Within HSE, C11H6N2O in P21/c is found to have a calculated minimum direct energy gap of 3.79 eV and a calculated band gap with SOC of 3.79 eV.
Within HSE, Sc2CO in R-3m is found to have a calculated minimum direct energy gap of 1.00 eV, a calculated band gap with SOC of 0.38 eV and a calculated minimum vertical band gap in the presence of SOC of 1.00 eV.
F₆LiMnTi in P321 was studied in HSE, where its calculated minimum direct energy gap equals 3.38 eV.
Within HSE, BiLi₂S₄Y in P2/m is found to have a calculated minimum direct energy gap of 3.01 eV, a calculated band gap with SOC of 2.00 eV and a calculated minimum vertical band gap in the presence of SOC of 2.46 eV.
AlMo₄Se₈ in F4̄3m was studied in HSE, where its calculated minimum direct energy gap equals 0.90 eV.
Within GW (G0W0@r2SCAN), AlGaTe₄Zn in I4̄ is found to have a calculated minimum direct energy gap of 2.82 eV, a QP weight at the VBM of 0.78, a Z factor at the conduction band edge of 0.79, a calculated band gap with SOC of 2.01 eV and a calculated minimum vertical band gap in the presence of SOC of 2.54 eV.
Ba₂HfSe₄ in I4/mmm was studied in HSE, where its calculated minimum direct energy gap equals 1.35 eV, its calculated band gap with SOC equals 1.13 eV and its calculated minimum vertical band gap in the presence of SOC equals 1.16 eV.
Within HSE, C₁₈H₁₀BrFNNiS₁₀ in P1 is found to have a calculated minimum direct energy gap of 0.85 eV.
Within HSE, stillwellite-type BGeO₅Pr in P3₁ (remark: 4f levels left out) is found to have a calculated minimum direct energy gap of 6.06 eV.
Within r2SCAN+rVV10, Cs2HfBi2 in Ibam is found to have a calculated minimum direct energy gap of 0.48 eV and a calculated band gap with SOC of 0.31 eV.
tetragonal BiLaOS₂ was studied in HSE, where its calculated minimum direct energy gap equals 1.24 eV, its calculated band gap with SOC equals 0.68 eV and its calculated minimum vertical band gap in the presence of SOC equals 0.68 eV. As measured, BiLaOS2 (P4/nmm) has an optical gap of 1.0 eV (from a Tauc plot that assumes a direct transition, at an unstated temperature, by diffuse reflectance, on a powder) and a band gap of 1.0 eV (tetragonal layered, CeOBiS2 type, powder, diffuse reflectance).
Within HSE, La2(SeO4)3 in R-3c is found to have a calculated minimum direct energy gap of 6.52 eV and a calculated band gap with SOC of 6.51 eV.